[r2SCAN+rVV10] chromium oxide hydroxide (space group Pa-3): largest local moment = 2.50 Bohr magnetons, volume magnetization μ0M = 1.19 T, ferromagnetic stabilization energy relative to the lowest competing magnetic order = 4 meV per magnetic atom
[DFT-r2SCAN] Sr2Cu3O2(BO3)2 (space group C2/m): volume per atom = 14 Å^3/atom
[DFT-HSE06] NaBr2 (space group R-3m): calculated energy gap = 2.9 eV
[DFT-r2SCAN] delta-InNi: modulus of rigidity (G) = 46 GPa, tensile modulus = 124 GPa
[r2SCAN+rVV10] Ca2BC3N3 (space group R3m): D_calc = 1.90 g cm⁻³, decomposition energy (negative if stable) = 631 meV per atom, atomisation energy per atom = 5.66 eV/atom
[DFT-r2SCAN] KInTe (space group P63/mmc): total magnetic moment per atom = 0.0 μB/atom
[DFT-r2SCAN] Zr5CsAs3 (space group Cmcm): largest local moment = 0.21 Bohr magnetons, volume magnetization μ0M = 0.01 T, unsigned degree of spin polarisation at EF = 26 %
[r2SCAN+U+rVV10] V2O3 (space group C2/c): calculated energy gap = 0.6 eV; vs lab value: optical gap = 0.66 eV (monoclinic, low-temperature insulating phase)
[DFT-HSE06] cubic BiRb3: calculated direct gap Eg^dir = 0.78 eV
[an optimally tuned hybrid (PBE-based)] NbRbTeO6 (space group Imma): optimally tuned short-range exact-exchange fraction = 20.9 %, position variance ⟨r²⟩ − ⟨r⟩² of the tuning Wannier function = 1.31 Å²
[r2SCANh] lanthanum yttrium sulfide (space group Pnma): calculated energy gap = 1.7 eV; vs lab value: LaYS3 (P21/m): band gap = 2.0 eV (at an unstated temperature)
[DFT-r2SCAN] V3Ti2Si (space group P6_3/mmc), ISPIN = 1: ΔEf = -0.3 eV/atom
[r2SCAN+rVV10] CsRb3Cl4 (space group Im-3m): ΔEf = -2.3 eV/atom
[r2SCAN+rVV10] BiRbP2S6 (space group P2_1): volume per atom = 25 Å^3/atom
[DFT-HSE06] OsNaK2O6 (space group Fmm2): ΔEf = -1.2 eV/atom
[DFT-r2SCAN] Pt2MnCr (space group P4/mmm): largest local moment = 3.91 Bohr magnetons, volume magnetization μ0M = 0.15 T, unsigned degree of spin polarisation at EF = 61 %, ferromagnetic stabilization energy relative to the lowest competing magnetic order = -398 meV per magnetic atom